DFT results

Formula & Space group & Functional & Result & observed \\
\hline
Cr$_{2}$N$_{3}$Sc & P-3m1, trigonal & r²SCAN+rVV10 & net magnetic moment 0.00 μB/atom & - \\
AsClHg$_{3}$S$_{4}$ & P6$_{3}$mc, hexagonal & r²SCAN+rVV10 & density 6.43 g/cm³; energy above competing phases 7 meV/atom; cohesive energy 2.44 eV/atom & - \\
AgNa$_{2}$P & Cmcm, orthorhombic & HSEsol & net magnetic moment 0.00 μB/atom & - \\
F$_{6}$NiRe & R-3, rhombohedral & r²SCAN+U & net magnetic moment 0.12 μB/atom & - \\
Fe$_{2}$MnS$_{4}$ & Pc, monoclinic & r2SCAN & formation energy -0.67 eV/atom & - \\
Sr2Mn2CP2 & C2/m, monoclinic & r2SCAN & volume 21.4 Å³/atom & - \\
Be$_{2}$CaMgSe$_{4}$ & I-4, tetragonal & HSE06 & theoretical least direct gap 3.40 eV; density 3.67 g/cm³; energy above competing phases 154 meV/atom & - \\
HfMnP & Pnma, orthorhombic & r2SCAN & self-consistent bound on the energy product in r2SCAN 63 kJ/m³; magnetisation μ0M in r2SCAN 0.56 T & - \\
BaBiCs & P-62m, hexagonal & r²SCAN+rVV10 & volume 48.5 Å³/atom & - \\
chalcopyrite AlAs$_{2}$Ga & - & r²SCANh & theoretical least direct gap 2.22 eV; density 4.51 g/cm³; energy above competing phases 5 meV/atom & - \\
LaZn$_{2}$ & Imma, orthorhombic & the RPA on formation and cohesion (on PBEsol's orbitals) & formation energy by the RPA -0.35 eV per atom & formation enthalpy = -101 kJ/mol (give or take 0.061, at 298 K, by solution calorimetry in tin) \\
jeppeite (K2Ti6O13) & C2/m & r²SCAN+rVV10 & volume 12.6 Å³/atom & volume = 12.73 Å³/atom (diffraction) \\